Cs2MgSnH6 (Fm-3m) by HSE06 hybrid DFT -> total magnetic moment per atom 0.00 μB/atom
ScZrP2 (P4/mmm) by r2SCAN meta-GGA -> total magnetic moment per atom 0.00 μB/atom
LaRu2In2B (P4/mmm) by r2SCAN meta-GGA -> E_f -0.45 eV/atom
Li3BN2 (C2/c) by r2SCAN+rVV10 -> atomic volume 9.2 Å³/atom [expt.: Li3BN2 (P42/mnm): volume = 9.45 Å³/atom (diffraction)]